{"compound": "orthorhombic CrVO4", "space_group": "Cmcm", "system": "temperature: 300", "method": "Boltzmann equation in PET-OMat, on a structure that the potential relaxed and DFT didn't", "remark": "without scattering by spins", "average κ_L at room temperature (MLIP, BTE) [W/m·K]": 22.38, "maximum directional lattice thermal conductivity κ_lat at room temperature (BTE with MLIP force constants) [W/m·K]": 24.10, "Boltzmann-transport lattice thermal conductivity κ_l along the poorest-conducting direction at room temperature from a machine-learned force field [W/m·K]": 20.38, "max/min LTC anisotropy at room temperature (MLIP-BTE)": 1.18, "isotropic average of κ_l at room temperature in the absence of isotopic disorder (MLFF-based Boltzmann transport calculation) [W/m·K]": 22.50, "MLIP lattice thermal conductivity in the a direction at room temperature from the phonon BTE [W/m·K]": 24.10}
{"compound": "hexagonal In2Se2S", "space_group": "P61", "system": "temperature: 300", "method": "Boltzmann equation in PET-MAD, on a structure that the potential relaxed and DFT didn't", "average κ_L at room temperature (MLIP, BTE) [W/m·K]": 1.40, "maximum directional lattice thermal conductivity κ_lat at room temperature (BTE with MLIP force constants) [W/m·K]": 1.53, "Boltzmann-transport lattice thermal conductivity κ_l along the poorest-conducting direction at room temperature from a machine-learned force field [W/m·K]": 1.34, "max/min LTC anisotropy at room temperature (MLIP-BTE)": 1.14, "isotropic average of κ_l at room temperature in the absence of isotopic disorder (MLFF-based Boltzmann transport calculation) [W/m·K]": 1.41, "mean relative phonon linewidth at room temperature (BTE, machine-learning potential) [%]": 2.66}
{"compound": "rhombohedral LaSc3B4O12", "space_group": "R32", "system": "temperature: 300", "method": "Boltzmann equation in PET-MAD, on a structure that the potential relaxed and DFT didn't", "average κ_L at room temperature (MLIP, BTE) [W/m·K]": 2.44, "maximum directional lattice thermal conductivity κ_lat at room temperature (BTE with MLIP force constants) [W/m·K]": 2.67, "Boltzmann-transport lattice thermal conductivity κ_l along the poorest-conducting direction at room temperature from a machine-learned force field [W/m·K]": 2.32, "max/min LTC anisotropy at room temperature (MLIP-BTE)": 1.15, "isotropic average of κ_l at room temperature in the absence of isotopic disorder (MLFF-based Boltzmann transport calculation) [W/m·K]": 2.46, "mean relative phonon linewidth at room temperature (BTE, machine-learning potential) [%]": 4.35, "experiment": "LaSc3B4O12 (phase not stated): thermal conductivity = 3.52 W/(m K) (undoped host)"}
{"compound": "orthorhombic Ba3AlP3", "space_group": "Cmce", "system": "temperature: 300", "method": "Boltzmann equation in PET-MAD, on a structure that the potential relaxed and DFT didn't", "average κ_L at room temperature (MLIP, BTE) [W/m·K]": 1.60, "maximum directional lattice thermal conductivity κ_lat at room temperature (BTE with MLIP force constants) [W/m·K]": 1.67, "Boltzmann-transport lattice thermal conductivity κ_l along the poorest-conducting direction at room temperature from a machine-learned force field [W/m·K]": 1.52, "max/min LTC anisotropy at room temperature (MLIP-BTE)": 1.10, "isotropic average of κ_l at room temperature in the absence of isotopic disorder (MLFF-based Boltzmann transport calculation) [W/m·K]": 1.60, "mean relative phonon linewidth at room temperature (BTE, machine-learning potential) [%]": 2.58}
{"compound": "orthorhombic GeSe", "system": "temperature: 300", "method": "Boltzmann equation in PET-OMAD, on a structure that the potential relaxed and DFT didn't", "average κ_L at room temperature (MLIP, BTE) [W/m·K]": 2.27, "maximum directional lattice thermal conductivity κ_lat at room temperature (BTE with MLIP force constants) [W/m·K]": 3.99, "Boltzmann-transport lattice thermal conductivity κ_l along the poorest-conducting direction at room temperature from a machine-learned force field [W/m·K]": 0.86, "max/min LTC anisotropy at room temperature (MLIP-BTE)": 4.62, "isotropic average of κ_l at room temperature in the absence of isotopic disorder (MLFF-based Boltzmann transport calculation) [W/m·K]": 2.32, "mean relative phonon linewidth at room temperature (BTE, machine-learning potential) [%]": 1.90, "experiment": "thermal conductivity = 2.5 W/(m K) (300 K)"}
{"compound": "trigonal NiSnCl6", "space_group": "P-31c", "system": "temperature: 300", "method": "Boltzmann equation in PET-OMat, on a structure that the potential relaxed and DFT didn't", "remark": "without scattering by spins", "average κ_L at room temperature (MLIP, BTE) [W/m·K]": 3.99, "maximum directional lattice thermal conductivity κ_lat at room temperature (BTE with MLIP force constants) [W/m·K]": 5.94, "isotropic average of κ_l at room temperature in the absence of isotopic disorder (MLFF-based Boltzmann transport calculation) [W/m·K]": 4.04}
{"compound": "Ho2TeSe2", "space_group": "Immm", "system": "temperature: 300", "method": "Boltzmann equation in PET-OMat, on a structure that the potential relaxed and DFT didn't", "average κ_L at room temperature (MLIP, BTE) [W/m·K]": 2.78, "maximum directional lattice thermal conductivity κ_lat at room temperature (BTE with MLIP force constants) [W/m·K]": 3.42, "Boltzmann-transport lattice thermal conductivity κ_l along the poorest-conducting direction at room temperature from a machine-learned force field [W/m·K]": 1.57, "max/min LTC anisotropy at room temperature (MLIP-BTE)": 2.18, "isotropic average of κ_l at room temperature in the absence of isotopic disorder (MLFF-based Boltzmann transport calculation) [W/m·K]": 2.81, "mean relative phonon linewidth at room temperature (BTE, machine-learning potential) [%]": 3.52}
{"compound": "trigonal LuYO2S", "space_group": "P3m1", "system": "temperature: 300", "method": "Boltzmann equation in PET-MAD, on a structure that the potential relaxed and DFT didn't", "average κ_L at room temperature (MLIP, BTE) [W/m·K]": 12.26, "maximum directional lattice thermal conductivity κ_lat at room temperature (BTE with MLIP force constants) [W/m·K]": 13.79, "Boltzmann-transport lattice thermal conductivity κ_l along the poorest-conducting direction at room temperature from a machine-learned force field [W/m·K]": 9.19, "max/min LTC anisotropy at room temperature (MLIP-BTE)": 1.50, "isotropic average of κ_l at room temperature in the absence of isotopic disorder (MLFF-based Boltzmann transport calculation) [W/m·K]": 12.29, "mean relative phonon linewidth at room temperature (BTE, machine-learning potential) [%]": 1.16}
{"compound": "orthorhombic MgAl2GeN4", "space_group": "Pmn21", "system": "temperature: 300", "method": "Boltzmann equation in PET-MAD, on a structure that the potential relaxed and DFT didn't", "average κ_L at room temperature (MLIP, BTE) [W/m·K]": 85.69, "maximum directional lattice thermal conductivity κ_lat at room temperature (BTE with MLIP force constants) [W/m·K]": 87.65, "Boltzmann-transport lattice thermal conductivity κ_l along the poorest-conducting direction at room temperature from a machine-learned force field [W/m·K]": 83.90, "max/min LTC anisotropy at room temperature (MLIP-BTE)": 1.04, "isotropic average of κ_l at room temperature in the absence of isotopic disorder (MLFF-based Boltzmann transport calculation) [W/m·K]": 93.55, "mean relative phonon linewidth at room temperature (BTE, machine-learning potential) [%]": 0.30}
{"compound": "Ca2Sn3O8", "space_group": "C2/m", "system": "temperature: 300", "method": "Boltzmann equation in PET-MAD, on a structure that the potential relaxed and DFT didn't", "average κ_L at room temperature (MLIP, BTE) [W/m·K]": 9.86, "maximum directional lattice thermal conductivity κ_lat at room temperature (BTE with MLIP force constants) [W/m·K]": 11.61, "Boltzmann-transport lattice thermal conductivity κ_l along the poorest-conducting direction at room temperature from a machine-learned force field [W/m·K]": 6.36, "max/min LTC anisotropy at room temperature (MLIP-BTE)": 1.83, "isotropic average of κ_l at room temperature in the absence of isotopic disorder (MLFF-based Boltzmann transport calculation) [W/m·K]": 10.06, "mean relative phonon linewidth at room temperature (BTE, machine-learning potential) [%]": 1.30}
{"compound": "In3CrO6", "space_group": "Ia-3", "system": "temperature: 300", "method": "Boltzmann equation in PET-OMat, on a structure that the potential relaxed and DFT didn't", "remark": "without scattering by spins", "average κ_L at room temperature (MLIP, BTE) [W/m·K]": 12.00, "maximum directional lattice thermal conductivity κ_lat at room temperature (BTE with MLIP force constants) [W/m·K]": 12.00, "Boltzmann-transport lattice thermal conductivity κ_l along the poorest-conducting direction at room temperature from a machine-learned force field [W/m·K]": 12.00, "max/min LTC anisotropy at room temperature (MLIP-BTE)": 1.00, "isotropic average of κ_l at room temperature in the absence of isotopic disorder (MLFF-based Boltzmann transport calculation) [W/m·K]": 12.01, "MLIP lattice thermal conductivity in the a direction at room temperature from the phonon BTE [W/m·K]": 12.00}
{"compound": "rhombohedral InF3", "space_group": "R-3c", "system": "temperature: 300", "method": "Boltzmann equation in PET-MAD, on a structure that the potential relaxed and DFT didn't", "average κ_L at room temperature (MLIP, BTE) [W/m·K]": 4.78, "maximum directional lattice thermal conductivity κ_lat at room temperature (BTE with MLIP force constants) [W/m·K]": 6.86, "Boltzmann-transport lattice thermal conductivity κ_l along the poorest-conducting direction at room temperature from a machine-learned force field [W/m·K]": 3.75, "max/min LTC anisotropy at room temperature (MLIP-BTE)": 1.83, "isotropic average of κ_l at room temperature in the absence of isotopic disorder (MLFF-based Boltzmann transport calculation) [W/m·K]": 4.78, "mean relative phonon linewidth at room temperature (BTE, machine-learning potential) [%]": 4.06}
{"compound": "trigonal FeAs2O6", "space_group": "P-31m", "system": "temperature: 300", "method": "Boltzmann equation in PET-OMat, on a structure that the potential relaxed and DFT didn't", "remark": "without scattering by spins", "average κ_L at room temperature (MLIP, BTE) [W/m·K]": 13.31, "maximum directional lattice thermal conductivity κ_lat at room temperature (BTE with MLIP force constants) [W/m·K]": 16.25, "Boltzmann-transport lattice thermal conductivity κ_l along the poorest-conducting direction at room temperature from a machine-learned force field [W/m·K]": 7.44, "max/min LTC anisotropy at room temperature (MLIP-BTE)": 2.18, "isotropic average of κ_l at room temperature in the absence of isotopic disorder (MLFF-based Boltzmann transport calculation) [W/m·K]": 13.34, "MLIP lattice thermal conductivity in the a direction at room temperature from the phonon BTE [W/m·K]": 16.25}
{"compound": "MgHgSe2", "space_group": "Pmn21", "system": "temperature: 300", "method": "Boltzmann equation in PET-MAD, on a structure that the potential relaxed and DFT didn't", "average κ_L at room temperature (MLIP, BTE) [W/m·K]": 1.28, "maximum directional lattice thermal conductivity κ_lat at room temperature (BTE with MLIP force constants) [W/m·K]": 1.74, "Boltzmann-transport lattice thermal conductivity κ_l along the poorest-conducting direction at room temperature from a machine-learned force field [W/m·K]": 0.86, "max/min LTC anisotropy at room temperature (MLIP-BTE)": 2.03, "isotropic average of κ_l at room temperature in the absence of isotopic disorder (MLFF-based Boltzmann transport calculation) [W/m·K]": 1.30, "mean relative phonon linewidth at room temperature (BTE, machine-learning potential) [%]": 4.50}
{"compound": "cubic MgMo2O4", "space_group": "Fd-3m", "system": "temperature: 300", "method": "Boltzmann equation in PET-OMat, on a structure that the potential relaxed and DFT didn't", "remark": "without scattering by spins", "average κ_L at room temperature (MLIP, BTE) [W/m·K]": 42.86, "maximum directional lattice thermal conductivity κ_lat at room temperature (BTE with MLIP force constants) [W/m·K]": 42.86, "Boltzmann-transport lattice thermal conductivity κ_l along the poorest-conducting direction at room temperature from a machine-learned force field [W/m·K]": 42.86, "max/min LTC anisotropy at room temperature (MLIP-BTE)": 1.00, "isotropic average of κ_l at room temperature in the absence of isotopic disorder (MLFF-based Boltzmann transport calculation) [W/m·K]": 45.78, "MLIP lattice thermal conductivity in the a direction at room temperature from the phonon BTE [W/m·K]": 42.86}
{"compound": "tetragonal ZnIn2SnSb4", "space_group": "I-42m", "system": "temperature: 300, grain: 20", "method": "Boltzmann equation in PET-MAD, on a structure that the potential relaxed and DFT didn't", "remark": "without scattering by electrons", "average κ_L at room temperature (MLIP, BTE) [W/m·K]": 11.68, "maximum directional lattice thermal conductivity κ_lat at room temperature (BTE with MLIP force constants) [W/m·K]": 11.77, "Boltzmann-transport lattice thermal conductivity κ_l along the poorest-conducting direction at room temperature from a machine-learned force field [W/m·K]": 11.49, "max/min LTC anisotropy at room temperature (MLIP-BTE)": 1.02, "isotropic average of κ_l at room temperature in the absence of isotopic disorder (MLFF-based Boltzmann transport calculation) [W/m·K]": 11.81, "MLIP lattice thermal conductivity in the a direction at room temperature from the phonon BTE [W/m·K]": 11.77}
{"compound": "cubic Ca3Al2Si3O12", "space_group": "Ia-3d", "system": "temperature: 300", "method": "Boltzmann equation in PET-MAD, on a structure that the potential relaxed and DFT didn't", "average κ_L at room temperature (MLIP, BTE) [W/m·K]": 10.05, "maximum directional lattice thermal conductivity κ_lat at room temperature (BTE with MLIP force constants) [W/m·K]": 10.05, "Boltzmann-transport lattice thermal conductivity κ_l along the poorest-conducting direction at room temperature from a machine-learned force field [W/m·K]": 10.05, "max/min LTC anisotropy at room temperature (MLIP-BTE)": 1.00, "isotropic average of κ_l at room temperature in the absence of isotopic disorder (MLFF-based Boltzmann transport calculation) [W/m·K]": 10.12, "mean relative phonon linewidth at room temperature (BTE, machine-learning potential) [%]": 0.97, "experiment": "thermal conductivity = 5.46 W/(m K) (grossularite, 298 K)"}
{"compound": "orthorhombic Ca3B2O6", "space_group": "Pnnm", "system": "temperature: 300", "method": "Boltzmann equation in PET-MAD, on a structure that the potential relaxed and DFT didn't", "average κ_L at room temperature (MLIP, BTE) [W/m·K]": 6.96, "maximum directional lattice thermal conductivity κ_lat at room temperature (BTE with MLIP force constants) [W/m·K]": 7.95, "Boltzmann-transport lattice thermal conductivity κ_l along the poorest-conducting direction at room temperature from a machine-learned force field [W/m·K]": 5.77, "max/min LTC anisotropy at room temperature (MLIP-BTE)": 1.38, "isotropic average of κ_l at room temperature in the absence of isotopic disorder (MLFF-based Boltzmann transport calculation) [W/m·K]": 7.14, "mean relative phonon linewidth at room temperature (BTE, machine-learning potential) [%]": 1.27}
{"compound": "InMoO3", "space_group": "P-1", "system": "temperature: 300", "method": "Boltzmann equation in PET-OMat, on a structure that the potential relaxed and DFT didn't", "remark": "without scattering by spins", "average κ_L at room temperature (MLIP, BTE) [W/m·K]": 2.63, "maximum directional lattice thermal conductivity κ_lat at room temperature (BTE with MLIP force constants) [W/m·K]": 3.23, "Boltzmann-transport lattice thermal conductivity κ_l along the poorest-conducting direction at room temperature from a machine-learned force field [W/m·K]": 1.73, "max/min LTC anisotropy at room temperature (MLIP-BTE)": 1.86, "isotropic average of κ_l at room temperature in the absence of isotopic disorder (MLFF-based Boltzmann transport calculation) [W/m·K]": 2.64, "MLIP lattice thermal conductivity in the a direction at room temperature from the phonon BTE [W/m·K]": 2.65}
{"compound": "tetragonal Ba3Ta2O7", "space_group": "I4/mmm", "system": "temperature: 300", "method": "Boltzmann equation in PET-MAD, on a structure that the potential relaxed and DFT didn't", "remark": "without scattering by electrons; metallic, and in good metals electrons carry most of the heat; the lattice part leaves out scattering by electrons, so may be too high", "average κ_L at room temperature (MLIP, BTE) [W/m·K]": 6.87, "maximum directional lattice thermal conductivity κ_lat at room temperature (BTE with MLIP force constants) [W/m·K]": 8.24, "Boltzmann-transport lattice thermal conductivity κ_l along the poorest-conducting direction at room temperature from a machine-learned force field [W/m·K]": 4.12, "max/min LTC anisotropy at room temperature (MLIP-BTE)": 2.00, "isotropic average of κ_l at room temperature in the absence of isotopic disorder (MLFF-based Boltzmann transport calculation) [W/m·K]": 6.90, "MLIP lattice thermal conductivity in the a direction at room temperature from the phonon BTE [W/m·K]": 8.24}
{"compound": "cubic MgRh2O4", "space_group": "Fd-3m", "system": "temperature: 300", "method": "Boltzmann equation in PET-MAD, on a structure that the potential relaxed and DFT didn't", "average κ_L at room temperature (MLIP, BTE) [W/m·K]": 52.47, "maximum directional lattice thermal conductivity κ_lat at room temperature (BTE with MLIP force constants) [W/m·K]": 52.47, "Boltzmann-transport lattice thermal conductivity κ_l along the poorest-conducting direction at room temperature from a machine-learned force field [W/m·K]": 52.47, "max/min LTC anisotropy at room temperature (MLIP-BTE)": 1.00, "isotropic average of κ_l at room temperature in the absence of isotopic disorder (MLFF-based Boltzmann transport calculation) [W/m·K]": 52.74, "mean relative phonon linewidth at room temperature (BTE, machine-learning potential) [%]": 0.55}
{"compound": "rhombohedral NaSn3SbTe5", "space_group": "R3m", "system": "temperature: 300", "method": "Boltzmann equation in PET-MAD, on a structure that the potential relaxed and DFT didn't", "average κ_L at room temperature (MLIP, BTE) [W/m·K]": 0.79, "maximum directional lattice thermal conductivity κ_lat at room temperature (BTE with MLIP force constants) [W/m·K]": 0.93, "Boltzmann-transport lattice thermal conductivity κ_l along the poorest-conducting direction at room temperature from a machine-learned force field [W/m·K]": 0.51, "max/min LTC anisotropy at room temperature (MLIP-BTE)": 1.83, "isotropic average of κ_l at room temperature in the absence of isotopic disorder (MLFF-based Boltzmann transport calculation) [W/m·K]": 0.79, "mean relative phonon linewidth at room temperature (BTE, machine-learning potential) [%]": 5.62}
{"compound": "mariinskite (BeCr2O4)", "system": "temperature: 300", "method": "Boltzmann equation in PET-OMat, on a structure that the potential relaxed and DFT didn't", "remark": "without scattering by spins", "average κ_L at room temperature (MLIP, BTE) [W/m·K]": 45.23, "maximum directional lattice thermal conductivity κ_lat at room temperature (BTE with MLIP force constants) [W/m·K]": 48.74, "Boltzmann-transport lattice thermal conductivity κ_l along the poorest-conducting direction at room temperature from a machine-learned force field [W/m·K]": 39.21, "max/min LTC anisotropy at room temperature (MLIP-BTE)": 1.24, "isotropic average of κ_l at room temperature in the absence of isotopic disorder (MLFF-based Boltzmann transport calculation) [W/m·K]": 45.85, "MLIP lattice thermal conductivity in the a direction at room temperature from the phonon BTE [W/m·K]": 39.21}
{"compound": "tetragonal In2TeS4", "space_group": "I4/m", "system": "temperature: 300", "method": "Boltzmann equation in PET-MAD, on a structure that the potential relaxed and DFT didn't", "average κ_L at room temperature (MLIP, BTE) [W/m·K]": 4.05, "maximum directional lattice thermal conductivity κ_lat at room temperature (BTE with MLIP force constants) [W/m·K]": 4.46, "Boltzmann-transport lattice thermal conductivity κ_l along the poorest-conducting direction at room temperature from a machine-learned force field [W/m·K]": 3.85, "max/min LTC anisotropy at room temperature (MLIP-BTE)": 1.16, "isotropic average of κ_l at room temperature in the absence of isotopic disorder (MLFF-based Boltzmann transport calculation) [W/m·K]": 4.08, "mean relative phonon linewidth at room temperature (BTE, machine-learning potential) [%]": 2.73}
{"compound": "cubic In3AlBi4", "space_group": "P-43m", "system": "temperature: 300", "method": "Boltzmann equation in PET-MAD, on a structure that the potential relaxed and DFT didn't", "average κ_L at room temperature (MLIP, BTE) [W/m·K]": 10.37, "maximum directional lattice thermal conductivity κ_lat at room temperature (BTE with MLIP force constants) [W/m·K]": 10.37, "Boltzmann-transport lattice thermal conductivity κ_l along the poorest-conducting direction at room temperature from a machine-learned force field [W/m·K]": 10.37, "max/min LTC anisotropy at room temperature (MLIP-BTE)": 1.00, "isotropic average of κ_l at room temperature in the absence of isotopic disorder (MLFF-based Boltzmann transport calculation) [W/m·K]": 10.38, "mean relative phonon linewidth at room temperature (BTE, machine-learning potential) [%]": 0.79}
{"compound": "monoclinic CuZnAlTe3", "space_group": "Cm", "system": "temperature: 300", "method": "Boltzmann equation in PET-MAD, on a structure that the potential relaxed and DFT didn't", "average κ_L at room temperature (MLIP, BTE) [W/m·K]": 10.51, "maximum directional lattice thermal conductivity κ_lat at room temperature (BTE with MLIP force constants) [W/m·K]": 11.00, "Boltzmann-transport lattice thermal conductivity κ_l along the poorest-conducting direction at room temperature from a machine-learned force field [W/m·K]": 10.13, "max/min LTC anisotropy at room temperature (MLIP-BTE)": 1.09, "isotropic average of κ_l at room temperature in the absence of isotopic disorder (MLFF-based Boltzmann transport calculation) [W/m·K]": 10.77, "mean relative phonon linewidth at room temperature (BTE, machine-learning potential) [%]": 1.12}
{"compound": "orthorhombic AgCdGaTe3", "space_group": "C222", "system": "temperature: 300", "method": "Boltzmann equation in PET-MAD, on a structure that the potential relaxed and DFT didn't", "average κ_L at room temperature (MLIP, BTE) [W/m·K]": 2.24, "maximum directional lattice thermal conductivity κ_lat at room temperature (BTE with MLIP force constants) [W/m·K]": 2.31, "Boltzmann-transport lattice thermal conductivity κ_l along the poorest-conducting direction at room temperature from a machine-learned force field [W/m·K]": 2.16, "max/min LTC anisotropy at room temperature (MLIP-BTE)": 1.07, "isotropic average of κ_l at room temperature in the absence of isotopic disorder (MLFF-based Boltzmann transport calculation) [W/m·K]": 2.25, "mean relative phonon linewidth at room temperature (BTE, machine-learning potential) [%]": 2.62}
{"compound": "monoclinic Y5GaTe5", "space_group": "C2/m", "system": "temperature: 300", "method": "Boltzmann equation in PET-MAD, on a structure that the potential relaxed and DFT didn't", "remark": "without scattering by electrons; metallic, and in good metals electrons carry most of the heat; the lattice part leaves out scattering by electrons, so may be too high", "average κ_L at room temperature (MLIP, BTE) [W/m·K]": 3.58, "maximum directional lattice thermal conductivity κ_lat at room temperature (BTE with MLIP force constants) [W/m·K]": 5.23, "Boltzmann-transport lattice thermal conductivity κ_l along the poorest-conducting direction at room temperature from a machine-learned force field [W/m·K]": 2.65, "max/min LTC anisotropy at room temperature (MLIP-BTE)": 1.97, "isotropic average of κ_l at room temperature in the absence of isotopic disorder (MLFF-based Boltzmann transport calculation) [W/m·K]": 3.63, "MLIP lattice thermal conductivity in the a direction at room temperature from the phonon BTE [W/m·K]": 2.71}
{"compound": "defect chalcopyrite ZnAl2Te4", "system": "temperature: 300", "method": "Boltzmann equation in PET-MAD, on a structure that the potential relaxed and DFT didn't", "average κ_L at room temperature (MLIP, BTE) [W/m·K]": 6.63, "maximum directional lattice thermal conductivity κ_lat at room temperature (BTE with MLIP force constants) [W/m·K]": 7.06, "Boltzmann-transport lattice thermal conductivity κ_l along the poorest-conducting direction at room temperature from a machine-learned force field [W/m·K]": 6.42, "max/min LTC anisotropy at room temperature (MLIP-BTE)": 1.10, "isotropic average of κ_l at room temperature in the absence of isotopic disorder (MLFF-based Boltzmann transport calculation) [W/m·K]": 6.87, "mean relative phonon linewidth at room temperature (BTE, machine-learning potential) [%]": 0.71}
{"compound": "monoclinic Ga2O3", "space_group": "C2/m", "system": "temperature: 300", "method": "Boltzmann equation in PET-MAD, on a structure that the potential relaxed and DFT didn't", "average κ_L at room temperature (MLIP, BTE) [W/m·K]": 15.93, "maximum directional lattice thermal conductivity κ_lat at room temperature (BTE with MLIP force constants) [W/m·K]": 20.61, "Boltzmann-transport lattice thermal conductivity κ_l along the poorest-conducting direction at room temperature from a machine-learned force field [W/m·K]": 11.07, "max/min LTC anisotropy at room temperature (MLIP-BTE)": 1.86, "isotropic average of κ_l at room temperature in the absence of isotopic disorder (MLFF-based Boltzmann transport calculation) [W/m·K]": 16.10, "mean relative phonon linewidth at room temperature (BTE, machine-learning potential) [%]": 1.41, "experiment": "Ga2O3 (β, C2/m): thermal conductivity = 21 W/(m K)"}
{"compound": "trigonal K3NaS2O6", "space_group": "P-3m1", "system": "temperature: 300", "method": "Boltzmann equation in PET-MAD, on a structure that the potential relaxed and DFT didn't", "average κ_L at room temperature (MLIP, BTE) [W/m·K]": 1.21, "maximum directional lattice thermal conductivity κ_lat at room temperature (BTE with MLIP force constants) [W/m·K]": 1.36, "Boltzmann-transport lattice thermal conductivity κ_l along the poorest-conducting direction at room temperature from a machine-learned force field [W/m·K]": 0.92, "max/min LTC anisotropy at room temperature (MLIP-BTE)": 1.48, "isotropic average of κ_l at room temperature in the absence of isotopic disorder (MLFF-based Boltzmann transport calculation) [W/m·K]": 1.22, "mean relative phonon linewidth at room temperature (BTE, machine-learning potential) [%]": 6.03}
{"compound": "rhombohedral Ba3P2O8", "space_group": "R-3m", "system": "temperature: 300", "method": "Boltzmann equation in PET-OMat, on a structure that the potential relaxed and DFT didn't", "average κ_L at room temperature (MLIP, BTE) [W/m·K]": 1.37, "maximum directional lattice thermal conductivity κ_lat at room temperature (BTE with MLIP force constants) [W/m·K]": 1.64, "Boltzmann-transport lattice thermal conductivity κ_l along the poorest-conducting direction at room temperature from a machine-learned force field [W/m·K]": 1.24, "max/min LTC anisotropy at room temperature (MLIP-BTE)": 1.32, "isotropic average of κ_l at room temperature in the absence of isotopic disorder (MLFF-based Boltzmann transport calculation) [W/m·K]": 1.38, "mean relative phonon linewidth at room temperature (BTE, machine-learning potential) [%]": 5.13}